Computed values

Q: What does DFT-LDA give for S substituting for Cl in Cs2AgInCl6 (I4/mmm) (1 in 18) (remark: doubtful: it includes the strain energy of another functional's geometry)?
A: The substitution energy is 2.7 eV.

Task: estimate the HSEsol result for the (001) surface of NiV2S4 (C2/m) (10.4 Å film).
Answer: calculated band gap 0.0 eV

Task: estimate the r2SCAN+D3(BJ)-ATM result for the (001) facet of monoclinic SiO₂ (P2₁/c) (4.1 Å film).
Answer: calculated smallest direct gap 6.482 eV
In experiments on bulk SiO2 (P42/mnm), the optical gap is 8.75 eV (single crystal, 290 K, optical absorption threshold).

Q: What does DFT (PBEsol) give for the (100) facet of tetragonal Al₂Zr₃ (P4₂/mnm) (7.6 Å film)?
A: The surface energy is 2.0 J/m2.

Task: estimate the DFT (PBEsol) result for the (110) facet of tetragonal MnNb₄Ta₃ (P4/mmm) (6.8 Å film).
Answer: density of states within about 0.2 eV of the Fermi level 1.150 states/eV per atom, spin polarisation near the Fermi level -4.65 % and largest spin moment on one atom 0.885 μB

Task: estimate the HSE06 hybrid DFT result for the (112̄0) facet of rhombohedral Ga₂RuCa (R3̄m) (8.4 Å film) (remark: doubtful: it includes the strain energy of another functional's geometry).
Answer: surface energy 1.3 J/m2

Q: What does DFT (PBEsol) give for AlNbCN (P3m1)?
A: The density of states within about 0.4 eV of the Fermi level is 0.179 states/eV per atom.

Q: What does DFT (PBEsol) give for a (101)-cut slab of Ni₄Co₂Zr (about 11 Å thick (on the ordered crystal's own axes), with Pt for the outermost Ni)?
A: The density of states within about 0.2 eV of the Fermi level is 1.090 states/eV per atom, the spin polarisation near the Fermi level is -45.98 % and the largest spin moment on one atom is 1.641 μB.

Q: What does HSEsol give for the (001) facet of tetragonal Al₃Fe (P4₂/mnm) (15.7 Å film)?
A: The ionization energy is 4.1 eV.

Task: estimate the HSEsol result for an As atom occupying an O lattice site (As_O) (site 1 of 5) in triclinic CaGe₂O₅ (1 in 20).
Answer: calculated widest gap near the Fermi level 1.671 eV, calculated gap between filled and empty levels 1.671 eV, net spin moment of the cell 1 μB and largest spin moment on one atom 0.363 μB

Task: estimate the r2SCAN meta-GGA result for the (101̄0) facet of trigonal CoFe₂ (P3̄m1) (10.3 Å film).
Answer: net moment 2.5 μB/atom

Q: What does rVV10 give for a N atom occupying an O lattice site (N_O) in rhombohedral UO₂F₂ (R3̄m) (1 in 14)?
A: The calculated widest gap near the Fermi level is 1.098 eV and the calculated gap between filled and empty levels is 1.098 eV.